DFT results

Li2AgAs in Cmcm / r²SCAN+rVV10 / mean atomic volume: 17 Å^3/atom
chalcopyrite CuAlS2 in I-42d / r2SCAN / mean atomic volume: 18 Å^3/atom; vs expt.: volume = 18.38 Å³/atom (diffraction)
MnTeO5 in P21/c / r²SCAN+U / compression modulus: 148 GPa
KZr2Au3Ga3 in P-6m2 / r2SCAN / formation energy: -0.6 eV/atom
YAlHf2O7 in Cmcm / r2SCAN / mean atomic volume: 11 Å^3/atom
Sr3Sn2Se5 in C2/m / r²SCAN+rVV10 / formation energy: -1.6 eV/atom
CaSnF6 in R-3 / r²SCAN+rVV10 / mean atomic volume: 15 Å^3/atom
Mg5Sn2Se3I8 in P-3m1 / G0W0 with spin-orbit coupling / calculated band gap: 1.4 eV
BeAlF5 in Pnma, (101) surface / r2SCAN / VBM depth below vacuum: 9.8 eV
Y2W5O2 in I4/mmm, (103) surface / r²SCAN+rVV10 / surface energy per unit area: 2.9 J/m²
NbMo2Ga2B4 in Immm / r2SCAN / mean atomic volume: 11 Å^3/atom
Nb3Sb2 in I4/mmm / r2SCAN / net magnetic moment μ: 0.0 Bohr magnetons per atom